Calculated properties

1. Li2PdF6 [P42/mnm]: hybrid DFT (HSE06) calculated min. direct gap 4.29 eV
2. Pb3SrF8 [No. 166]: PBE0 calculated min. direct gap 6.78 eV, ρ 6.91 g/cm³, E_hull (compound itself excluded from the hull) 1 meV/atom
3. TlCa2K [No. 225]: hybrid DFT (HSE06) calculated min. direct gap 0.73 eV
4. Pd3Li2As2O12 [No. 10]: DFT (r2SCAN) calculated min. direct gap 1.86 eV
5. VZrF6 [No. 123]: r²SCAN+U calculated min. direct gap 1.13 eV
6. BaCaMo2O8 [I-4]: hybrid DFT (HSE06) calculated min. direct gap 5.33 eV, ρ 4.58 g/cm³, E_hull (compound itself excluded from the hull) 32 meV/atom
7. CaLiP [No. 62]: hybrid DFT (HSE06) calculated min. direct gap 2.03 eV
8. Ba2CeTaO6 [C2/m]: hybrid DFT (HSE06) calculated min. direct gap 2.50 eV
9. Hg2CsCl5 [No. 12]: hybrid DFT (HSE06) calculated min. direct gap 3.80 eV
10. scheelite-type praseodymium(III) arsenate: hybrid DFT (HSE06) (remark: 4f levels left out) calculated min. direct gap 6.42 eV
11. BiLi5O5 [No. 12]: r²SCANh calculated min. direct gap 3.49 eV, calculated E_gap with SO coupling 3.05 eV, ρ 4.70 g/cm³, E_hull (compound itself excluded from the hull) -2 meV/atom
12. MgSiSe3 [No. 4]: r²SCAN+rVV10 calculated min. direct gap 2.85 eV
13. ZnLi2Ge [No. 216]: hybrid DFT (HSE06) calculated min. direct gap 1.32 eV
14. RbAuF4 [I4/mcm]: hybrid DFT (HSE06) calculated min. direct gap 4.72 eV
15. Ga2CaAs2 [No. 166]: HSEsol calculated min. direct gap 0.51 eV, ρ 4.88 g/cm³, E_hull (compound itself excluded from the hull) -19 meV/atom [expt.: Ga2CaAs2 (trigonal): density = 4.793 g/cm³ (200 K, calculated from X-ray cell)]
16. Pd3Sr2O8 [No. 166]: DFT (PBE) calculated min. direct gap 0.56 eV
17. BiLaBa2O6 [No. 12]: r²SCANh calculated min. direct gap 3.68 eV, ρ 7.06 g/cm³, E_hull (compound itself excluded from the hull) -66 meV/atom [expt.: optical gap = 1.77 eV (monoclinic double perovskite, powder, diffuse reflectance)]
18. Ga2BaGe2O8 [No. 14]: r²SCAN+rVV10 calculated min. direct gap 4.06 eV
19. ThCN [No. 12]: hybrid DFT (HSE06) calculated min. direct gap 3.02 eV, ρ 8.50 g/cm³, E_hull (compound itself excluded from the hull) 63 meV/atom
20. MgFe2F6 [Cmmm]: r²SCAN+U calculated min. direct gap 3.18 eV
21. chromium(III) oxychloride [No. 59]: DFT (PBE) calculated min. direct gap 1.28 eV [expt.: band gap = 2.8 eV (bulk)]
22. NaRbSi2H6 [No. 8]: hybrid DFT (HSE06) calculated min. direct gap 3.61 eV
23. Pb3(AsO4)2 [R-3m]: hybrid DFT (HSE06) calculated min. direct gap 4.40 eV
24. yttrium oxyiodide [No. 129]: HSE06+D3 calculated min. direct gap 4.63 eV, ρ 5.73 g/cm³, E_hull (compound itself excluded from the hull) -126 meV/atom
25. lithium metavanadate [No. 12], without spin polarization: r²SCAN+U calculated min. direct gap 3.08 eV [expt.: LiVO3 (C2/c): band gap = 3.1 eV (powder, 295 K, diffuse reflectance)]
26. Bi2AgCsO4 [No. 12]: hybrid DFT (HSE06) calculated min. direct gap 3.10 eV
27. Ir3As2P4 [No. 14]: hybrid DFT (HSE06) calculated min. direct gap 1.78 eV, calculated E_gap with SO coupling 1.16 eV
28. AgThLiP2 [No. 156]: hybrid DFT (HSE06) calculated min. direct gap 1.83 eV
29. thallium chloroplatinate [No. 225]: HSEsol calculated min. direct gap 2.75 eV, calculated E_gap with SO coupling 2.71 eV, ρ 5.89 g/cm³, E_hull (compound itself excluded from the hull) -93 meV/atom [expt.: density = 5.76 g/cm³ (290 K)]
30. SrHfB2O6 [No. 167]: hybrid DFT (HSE06) calculated min. direct gap 7.14 eV
31. Bi2CaNa2O5 [No. 1]: hybrid DFT (HSE06) calculated min. direct gap 2.96 eV
32. GaNaCs2As2 [No. 72]: HSEsol calculated min. direct gap 1.78 eV, ρ 4.60 g/cm³